DFT results

* ZrMn2O6 (P-31m), at 5 GPa: HSE (remark: not the ground state) net spin moment 0.67 μB per atom
* Au2HgGeS2Te2 (C2): optPBE-vdW (remark: doubtful) hole conductivity effective mass (directional harmonic mean) 0.859 mₑ
* delta′-NbN (P63/mmc), +0.75% uniaxial strain along [1-100]: WC+SOC theoretical band gap E$_{g}$ 0.00 eV; vs expt.: unstrained NbN (Fm-3m): band gap = 0 eV (a metal, no gap)
* C$_{3}$MoSiTa (P3m1, No. 156): RPA@PBEsol (remark: doubtful: it includes the strain energy of another functional's geometry) formation energy 0.22 eV/atom
* LaLuCN2O2 (P3m1): HSE theoretical E$_{g}$ (direct) 5.134 eV
* MgPd$_{2}$Zr (Fm$\bar{3}$m, No. 225): HSE (remark: without LO-TO splitting) highest Γ-point phonon frequency 261 cm⁻¹
* GaHf$_{2}$N (P6$_{3}$/mmc, No. 194): MS1 cell volume per atom 15.2 Å3/atom
* CrTi$_{4}$ (I4/m, No. 87): GGA-PBEsol minimum optical phonon frequency ω$_{min}$ at the Γ point (imaginary modes negative) 64.87 cm⁻¹
* Al$_{2}$As$_{2}$GaSb (I$\bar{4}$m2, No. 119), at p = 3 GPa: PET-OMat-S (machine-learned potential) cell volume per atom 24.6 Å3/atom
* RbAuS2 (P4/mbm): vdW-DF theoretical E$_{g}$ (direct) 1.569 eV
* AsBaSb (P2$_{1}$/m, No. 11): HSE theoretical band gap E$_{g}$ 0.00 eV
* AgBaSrZn (R3m, No. 160): GGA-PBEsol ρ(300 K) 32.2 μΩ·cm
* Al$_{2}$NP$_{5}$Si$_{2}$Sr$_{2}$ (P1, No. 1): r²SCAN frequency of the highest optical mode at Γ in the computed cell 763.3 cm⁻¹
* C$_{2}$VW (R$\bar{3}$m, No. 166): HISS+SOC cell volume per atom 9.4 Å3/atom
* KLi6AsO6 (R-3m): MN15-L hole conductivity effective mass (directional harmonic mean) 1.728 mₑ
* Mo$_{3}$Ni (Cmmm, No. 65): DFT-LDA formation energy 0.03 eV/atom